Computed values

BiSb3 (R3m)
functional: GGA-PBEsol
V/N: 31.1 Å^3/atom

PtCu3 (Pmmm)
functional: SevenNet-l3i5 (machine-learned potential)
V/N: 12.9 Å^3/atom

YNiSb (F-43m, #216)
functional: GGA-PBEsol
V/N: 20.6 Å^3/atom
measured: volume = 20.96 Å³/atom (diffraction)

Al2B2P3N (Pm, #6)
functional: GGA-PBEsol
V/N: 13.5 Å^3/atom

ordered Ba0.5Sr0.5 (Pm-3m, #221)
functional: r²SCAN
V/N: 60.6 Å^3/atom

NaGeTaO5 (C2/c)
functional: GGA-PBEsol
V/N: 12.9 Å^3/atom
measured: volume = 12.84 Å³/atom (diffraction)

bismuth selenoiodide (Pnma, #62)
functional: r²SCAN
V/N: 35.1 Å^3/atom
measured: volume = 32.34 Å³/atom (293 K, diffraction)

HfZrTiGeO8 (Pmmm)
functional: WC
V/N: 11.3 Å^3/atom

RbBa3 (P6_3/mmc, #194)
functional: RPBE
V/N: 63.3 Å^3/atom

ferroelectric lithium niobate (R3c, #161)
functional: PW91
V/N: 10.9 Å^3/atom
measured: volume = 10.63 Å³/atom (293 K, diffraction)

HfSi2N4 (Pm, #6)
functional: GFN1-xTB (tight binding)
V/N: 12.9 Å^3/atom

AlBPN (I2_12_12_1, #24)
functional: GGA-PBEsol
V/N: 11.2 Å^3/atom

Cd2HgS2Se (P3m1, #156)
functional: GGA-PBE
V/N: 27.6 Å^3/atom

HfZrTaNb2N5 (Imm2, #44)
functional: r²SCAN
V/N: 11.2 Å^3/atom

SnGeSi4 (Cm)
functional: GGA-PBEsol
V/N: 22.6 Å^3/atom

CaCu5-type YNi5
functional: GGA-PBEsol
V/N: 13.0 Å^3/atom
measured: volume = 13.58 Å³/atom (diffraction)

BaSrNbTiO6 (P4/nmm, #129)
functional: r²SCAN
V/N: 12.9 Å^3/atom

FeCoNi (I4mm, #107)
functional: GGA-PBEsol
V/N: 10.7 Å^3/atom

Mg2SiGeO6 (Cm, #8)
functional: SevenNet-l3i5 (machine-learned potential)
V/N: 10.8 Å^3/atom

Ti3CN2 (C2/c)
functional: GGA-PBEsol
V/N: 9.5 Å^3/atom

InAlNSb (P3m1, #156)
functional: PET-OMAD-S (machine-learned potential)
V/N: 21.4 Å^3/atom

rock salt strontium sulfide (Fm-3m, #225)
functional: r²SCAN
V/N: 27.6 Å^3/atom
measured: volume = 27.14 Å³/atom (diffraction)

Cr8CN3 (C222, #21)
functional: MACE-MPA-0 (machine-learned potential)
V/N: 9.6 Å^3/atom

InAlO3 (R3c, #161)
functional: GGA-PBEsol
V/N: 10.3 Å^3/atom

GeBiTe2 (R-3m, #166)
functional: GGA-PBEsol
V/N: 28.5 Å^3/atom

In2NP (R3m, #160)
functional: DFT-LDA
V/N: 19.6 Å^3/atom

Cs2Pd3Se4 (Fmmm)
functional: GGA-PBEsol
V/N: 28.1 Å^3/atom

V2PAsS6 (Cm, #8)
functional: PBE+D3(BJ)
V/N: 19.3 Å^3/atom

SnPt3S8 (P-3m1, #164)
functional: PET-OMat-S+D3(BJ) (machine-learned potential)
V/N: 18.6 Å^3/atom

NaLi5CdCl8 (Immm, #71)
functional: SevenNet-0+D3(BJ) (machine-learned potential)
V/N: 18.5 Å^3/atom

tetragonal sodium thioantimonate (P-42_1c, #114)
functional: GGA-PBE
V/N: 24.0 Å^3/atom
measured: volume = 23.39 Å³/atom (diffraction)

Ca2TiSnO6 (I4/m)
functional: rigid-ion Morse (force field)
V/N: 11.9 Å^3/atom